{"formula": "Se1 Si1", "sg": "Cmc2₁, orthorhombic", "xc": "HSE06+D3", "mean lattice thermal conductivity with one isotope of each element at 300 K by the Boltzmann equation in HSE06 [W/(m K)]": 11.52, "rise in the lattice thermal conductivity in HSE06 at 300 K with one isotope of each element [%]": 3.83}
{"formula": "titanium selenide TiSe₂", "sg": "P6̄m2, hexagonal", "xc": "Meep, on r2SCAN+rVV10", "wire-grid extinction ratio at 365 nm [dB]": 35.8, "wire-grid transmittance at 365 nm [%]": 60}
{"formula": "L12-ordered CrPt₃", "xc": "r2SCAN+rVV10", "ratio of the second-greatest to the greatest of the three principal plasma energies": 1, "share of sunlight that a flat surface absorbs [%]": 32, "transmittance of daylight through a film 10 nm thick [%]": 16, "plasmonic quality −ε1/ε2 at 633 nm": 0.23, "reflectance at 633 nm [%]": 63, "contrast of the reflectance between polarisations at 633 nm [points]": 0}
{"formula": "Ge1 Ni1 Sb1", "sg": "Pbca, orthorhombic", "xc": "r2SCAN+rVV10", "width of the hyperbolic range of photon energy [eV]": 0.00, "chroma C*": 1, "lightness L*": 83, "redness a*": -1, "yellowness b*": -1, "least plasma energy over polarisations [eV]": 1.61}
{"formula": "scandium zirconium carbide Sc₂Zr₃C₄", "sg": "C2/m, monoclinic", "xc": "r2SCAN", "formation energy [eV/atom]": -0.84}
{"formula": "Ba1 O1 Te1 Zn1", "sg": "P3m1, trigonal", "case": "temperature: 300", "xc": "r2SCAN", "lattice thermal conductivity along c at 300 K by the Boltzmann equation in r2SCAN [W/(m K)]": 2.42}
{"formula": "TaNb₂Ga intermetallic", "sg": "Cmmm, orthorhombic", "xc": "r2SCAN, with independent particles", "film's extinction coefficient k at 193 nm": 2.92, "film's refractive index n at 193 nm": 1.37, "thickness for an optical density of 3 at 193 nm [nm]": 37}
{"formula": "Ge1 Sc4 Te4", "sg": "C2/m, monoclinic", "xc": "Boltzmann equation in r2SCAN", "share of the lattice thermal conductivity that is tunnelling between modes at 300 K by the Boltzmann equation in r2SCAN [%]": 2.52, "mean width of the phonons, as a share of their frequency, at 300 K by the Boltzmann equation in r2SCAN [%]": 1.17}
{"formula": "Sr4MnTi3O12", "sg": "R-3m", "xc": "r2SCAN+U", "density [g/cm³]": 5.26, "energy above competing phases [meV/atom]": 0}
{"formula": "InGeTe3", "sg": "P-31m", "xc": "r2SCAN+rVV10", "rise of the highest Raman-active line for 1% of linear compression [cm⁻¹]": 2.85}
{"formula": "SbS2", "sg": "P21", "xc": "r2SCAN+rVV10", "calculated Kane energy of the transition across the least direct gap [eV]": 1.04, "calculated height of the onset of absorption above the band gap [eV]": 0.10}
{"formula": "(001)-oriented As3 Sb1 Sn2 Zn2 surface", "sg": "C2, monoclinic", "xc": "r2SCAN+rVV10", "surface energy [J/m2]": 0.72}
{"formula": "La2FeCrO6", "sg": "P21/c", "xc": "r2SCAN+U", "magnetic moment [μB/atom]": 0.20}
{"formula": "neodymium protactinium oxide NdPa₂O₆", "sg": "P3̄m1, trigonal", "xc": "HSE06", "remark": "4f levels left out", "calculated band gap [eV]": 0.88}
{"formula": "gamma-Ca2SiO4", "sg": "Pnma", "case": "gap: HSE06, wavelength: 589, thickness: 500", "experiment": "refractive index 1.645 (powder, at 589 nm, middle principal value, petrographic microscope), size of the birefringence 0.012 (γ)", "xc": "r2SCAN with independent particles and HSE06's gap, at long wavelengths", "long-wave refractive index by independent particles": 1.652, "long-wave birefringence by independent particles": 0.007}
{"formula": "Cu2AlSe3", "sg": "Cc", "xc": "Boltzmann equation in r2SCAN", "remark": "without scattering by electrons; metallic, and in good metals electrons carry most of the heat; the lattice part leaves out scattering by electrons, so may be too high", "ratio of the best direction's lattice thermal conductivity to the worst's at 300 K by the Boltzmann equation in r2SCAN": 1.13, "lattice thermal conductivity in its worst direction at 300 K by the Boltzmann equation in r2SCAN [W/(m K)]": 7.66, "mean lattice thermal conductivity at 300 K by the Boltzmann equation in r2SCAN [W/(m K)]": 8.07, "mean lattice thermal conductivity in r2SCAN at 300 K in grains of 20 nm [W/(m K)]": 1.81}
{"formula": "lutetium copper oxide LuCuO₂", "sg": "R3̄m, rhombohedral", "xc": "r2SCAN", "calculated band gap [eV]": 2.75}
{"formula": "bismuth tantalum oxide BiTaO₄", "sg": "Pnna, orthorhombic", "xc": "AMSET without the carriers' screening of phonons (r2SCAN's bands fitted to HSE06's, with spin-orbit coupling)", "share of polar phonons in the pure crystal's scattering of holes at 600 K [%]": 98, "ratio of the best axis's peak power factor with holes at 600 K by AMSET to the worst axis's at that doping": 1.4, "peak power factor with holes at 600 K by AMSET along the best axis [μW/(cm K²)]": 4.6, "conductivity with 10¹⁹ holes per cm³ at 600 K by AMSET [S/cm]": 2, "mobility with 10¹⁹ holes per cm³ at 600 K by AMSET [cm²/(V s)]": 1}
{"formula": "Ti2Ta2C3", "sg": "C2/m", "xc": "r2SCAN", "density [g/cm³]": 9.82, "energy above competing phases [meV/atom]": 50, "cohesive energy [eV/atom]": 7.72, "states at Fermi level [per eV per atom]": 0.29}
{"formula": "alpha-As₂Se₃", "experiment": "As2Se3 (amorphous): bulk modulus 14.038 GPa (298 K, isothermal, ultrasonic interferometry)", "xc": "r2SCAN+rVV10", "bulk modulus [GPa]": 21}
{"formula": "titanium vanadium oxide TiV₂O₇", "sg": "Pa3̄, cubic", "xc": "PBEsol", "formation energy [eV/atom]": -2.60}
{"formula": "rhodium indium silicide Rh₂InSi", "sg": "Pmmn, orthorhombic", "xc": "r2SCAN", "shear modulus [GPa]": 58, "Young's modulus [GPa]": 155}
{"formula": "Cu2 Se3 Si1", "sg": "Cc, monoclinic", "xc": "HSE06", "calculated band gap [eV]": 1.42}
{"formula": "Lu2 S2 Se1", "sg": "Immm, orthorhombic", "xc": "strained cells' levels (r2SCAN, without spin-orbit coupling)", "holes' deformation potential [eV]": 1.9}
{"formula": "Ho₃Zr₂Sn₃ intermetallic", "sg": "P6₃/mcm, hexagonal", "xc": "r2SCAN", "density [g/cm³]": 8.42, "energy above competing phases [meV/atom]": 3, "states at Fermi level [per eV per atom]": 0.76}
{"formula": "lanthanum vanadium oxide LaV₃O₉", "sg": "P2₁/m, monoclinic", "xc": "r2SCAN", "lattice thermal conductivity in its best direction at 300 K by the Boltzmann equation in r2SCAN [W/(m K)]": 2.78}
{"formula": "Cu2MnSiS4", "sg": "Pmn21", "case": "(010) surface", "xc": "r2SCAN", "surface energy [J/m2]": 0.26}
{"formula": "BaHfN2", "sg": "P4/nmm", "case": "temperature: 300, mass of: Ba, mass: 40.0", "xc": "Boltzmann equation in r2SCAN, with Ba's mass set to 40", "share of the lattice thermal conductivity that is tunnelling between modes at 300 K by the Boltzmann equation in r2SCAN, with one element's mass changed [%]": 3.02, "share of the heat-carrying phonons' scattering that is by four-phonon collisions at 300 K by the Boltzmann equation in r2SCAN, with one element's mass changed [%]": 7.3, "free path beyond which half of the heat is carried at 300 K by the Boltzmann equation in r2SCAN, with one element's mass changed [nm]": 22.0, "lattice thermal conductivity along a at 300 K by the Boltzmann equation in r2SCAN, with one element's mass changed [W/(m K)]": 9.89, "lattice thermal conductivity along b at 300 K by the Boltzmann equation in r2SCAN, with one element's mass changed [W/(m K)]": 9.89, "lattice thermal conductivity along c at 300 K by the Boltzmann equation in r2SCAN, with one element's mass changed [W/(m K)]": 4.15}
{"formula": "As1 Au1 S1", "sg": "Pca2₁, orthorhombic", "xc": "r2SCAN+rVV10", "density-of-states mass of the electrons [mₑ]": 0.70, "density-of-states mass of the holes [mₑ]": 1.33, "electrons' least distance to the next band, among the states near their edge [eV]": 0.14, "electron mass in the lightest direction [mₑ]": 0.25, "electron mass in the heaviest direction [mₑ]": 0.64, "distance from the electrons' edge to the other spin's [eV]": 0.00}
{"formula": "β-GeTe", "experiment": "GeTe (R3m): shear modulus 20 GPa (resonant ultrasound spectroscopy at room temperature); GeTe (rhombohedral, R3m): Young's modulus 58.5 GPa (ceramic, 300 K, derived from ultrasonic sound velocities)", "xc": "r2SCAN", "shear modulus [GPa]": 46, "Young's modulus [GPa]": 106}
{"formula": "vacancy-ordered double perovskite Cs₂TcCl₆", "xc": "HSE06", "calculated band gap [eV]": 3.26}
{"formula": "(112)-oriented LiAsF₆·H₂O surface", "sg": "Imma, orthorhombic", "xc": "r2SCAN+rVV10", "surface energy [J/m2]": 0.30}